DFT results

Q: What does HSE give for orthorhombic FeCo3Ge (Cmcm) (pressurized to 4 GPa)?
A: The density of electronic states g(E) within roughly 0.2 eV on either side of the Fermi level is 0.150 states/eV per atom, the spin polarization near the Fermi level is 46.16 % and the largest local spin magnetic moment μ_spin is 3.244 μ_B.

Q: What does r2SCAN+SOC give for IrGe4 (P3121) (-1% uniaxial strain along [11-20])?
A: The density of electronic states g(E) within roughly 0.4 eV on either side of the Fermi level is 0.210 states/eV per atom.

Q: What does GGA-PBEsol give for tetragonal MnFePd2Ni4 (P4/mmm) (under biaxial strain of -0.5% in the (001) plane)?
A: The lattice strain Δd/d_0 of the (001) planes is 0.601 %.

Task: estimate the r²SCAN result for trigonal Fr3RbNa2BiAs (P3m1).
Answer: formation energy per atom -0.43 eV/atom

Q: What does r²SCAN give for trigonal SnMg5Se4Te2 (P3m1)?
A: The mean atomic volume is 30.3 A^3/atom.

Q: What does HSE give for monoclinic YLuH2O2S2 (Pm) (under biaxial strain of +2.4% in the (001) plane)?
A: The electron band mass is 1.30 mₑ.

Q: What does PET-OMat-S (machine-learned potential) give for rhombohedral B2Al5As4Bi3 (R3m)?
A: The lowest Γ-point phonon frequency excluding acoustic modes (imaginary reported as negative) is 26.18 cm⁻¹.

Q: What does BLYP give for trigonal RuNi3Cu2 (P3m1)?
A: The density of electronic states g(E) within roughly 0.2 eV on either side of the Fermi level is 1.244 states/eV per atom, the spin polarization near the Fermi level is -36.46 % and the largest local spin magnetic moment μ_spin is 0.620 μ_B.

Task: estimate the GGA-PBEsol result for cubic Cd2Pb (Fm-3m).
Answer: density of electronic states g(E) within roughly 0.2 eV on either side of the Fermi level 0.316 states/eV per atom, average Fermi velocity 9.778 10⁵ m/s, C11 38.11 GPa, C12 42.18 GPa and C44 -1.68 GPa

Measurements on unstrained ZrFe2 (cubic Laves, Fd-3m) find a saturation moment per atom of 1.04 μB (polycrystal, 4.2 K, saturation magnetization).
Q: What does GGA-PBEsol give for C15 ZrFe2 (Fd-3m) (under biaxial strain of -0.5% in the (001) plane)?
A: The magnetic moment is 0.96 μ_B/atom.

Measurements on unstrained TaCo2Al (L2_1, Fm-3m) find a saturation moment per atom of 0.375 μB.
Task: estimate the MVS result for cubic TaCo2Al (Fm-3m) (under biaxial strain of +1% in the (001) plane).
Answer: magnetic moment 0.50 μ_B/atom

Q: What does HSE06+D3 give for trigonal SiP2O6F2 (P-3) (+1.5% (0001) biaxial strain, out-of-plane dimension fixed)?
A: The computed band gap is 8.41 eV.

Q: What does HSE give for TiMoInC (P63mc)?
A: The formation energy per atom is -0.49 eV/atom.

Task: estimate the PET-MAD-S 1.6 (machine-learned potential) result for orthorhombic MgRuIn (Amm2) (under biaxial strain of -3.6% in the (001) plane).
Answer: mean atomic volume 16.3 A^3/atom

Task: estimate the r²SCAN result for monoclinic Li2UO3 (C2/m) (remark: doubtful: it includes the strain energy of another functional's geometry).
Answer: formation energy per atom -2.76 eV/atom

Q: What does r2SCAN+rVV10 give for cubic IrPd3 (Pm-3m)?
A: The density of electronic states g(E) within roughly 0.2 eV on either side of the Fermi level is 1.262 states/eV per atom.

Task: estimate the PBEsol+DMFT result for tetragonal SrPd2GaP (I4mm).
Answer: largest long-lived d-shell local moment in the paramagnetic state 0.022 μ_B, max. instantaneous d moment 0.693 μ_B and quasiparticle mass renormalization 1.016

Q: What does GGA-PBE give for orthorhombic V2NiB2 (Pnnm)?
A: The formation energy per atom is -0.63 eV/atom.

Q: What does HSE give for trigonal Sc3UCo6Ge2 (P3m1) (under biaxial strain of +2% in the (0001) plane)?
A: The mean atomic volume is 14.2 A^3/atom.

Task: estimate the r²SCAN result for Zn2SSe (Pm).
Answer: computed band gap 2.10 eV

As measured, unstrained ZnS (P63mc) has a hole mass of 1.4 m_e (along c, top).
Q: What does GGA-PBEsol give for wurtzite ZnS (P63mc) (-3% biaxial strain in the (11-20) plane)?
A: The direction-averaged hole mass m_h (harmonic mean) is 0.483 mₑ, the strain energy is 15.73 meV/atom and the average in-plane normal stress (+ tensile, − compressive) is -4.087 GPa.

Task: estimate the WC result for tetragonal ordered MgZr0.5Ti0.5O3 (P4/mmm).
Answer: electron band mass 0.28 mₑ

Task: estimate the LAK result for hexagonal Mg4Nb2O9 (P6_3/m).
Answer: computed band gap 4.68 eV

Task: estimate the GGA-PBEsol result for orthorhombic Mg2Au2Ga (Immm).
Answer: formation energy per atom -0.45 eV/atom

Q: What does r²SCAN give for orthorhombic Co5Ga6 (Immm) (+1% uniaxial deformation along [100])?
A: The strain energy is 0.894 meV/atom and the uniaxial stress σ (positive in tension) is 2.486 GPa.

When ZnV2O6 (C2/m) is measured, the highest zone-centre phonon is 914 cm⁻¹ (powder, Raman).
Q: What does GGA-PBEsol give for orthorhombic zinc metavanadate (ZnV2O6) (Amm2) (remark: without LO-TO splitting)?
A: The highest optical phonon frequency at Γ is 1083 cm⁻¹.

Q: What does DFT-LDA give for trigonal Co5Ni2Si2Ge2 (P3m1)?
A: The density of electronic states g(E) within roughly 0.4 eV on either side of the Fermi level is 0.916 states/eV per atom, the spin polarization near the Fermi level is -8.10 % and the largest local spin magnetic moment μ_spin is 0.257 μ_B.

Q: What does r²SCAN give for rhombohedral Cd3SnPbSe5 (R3m)?
A: The computed minimum direct energy gap is 0.950 eV.

Task: estimate the PET-MAD-S 1.6 (machine-learned potential) result for orthorhombic Ba2SrAu3In9 (Fmm2).
Answer: mean atomic volume 27.4 A^3/atom

Q: What does r²SCAN give for CrPt2 (Immm) (on the lattice of NbPt2)?
A: The density of electronic states g(E) within roughly 0.2 eV on either side of the Fermi level is 1.255 states/eV per atom, the average Fermi velocity is 3.508 10⁵ m/s, the spin polarization near the Fermi level is 62.36 % and the largest local spin magnetic moment μ_spin is 3.335 μ_B.

Q: What does LAK give for CrSi (P213) (-3% uniaxial strain along [110])?
A: The density of electronic states g(E) within roughly 0.2 eV on either side of the Fermi level is 0.911 states/eV per atom.

Q: What does r2SCAN+D3(BJ) give for trigonal PS2 (P-3m1)?
A: The C13 is 5.67 GPa, the C33 is 46.32 GPa, the C44 is 8.63 GPa and the ν (Hill average) is 0.280.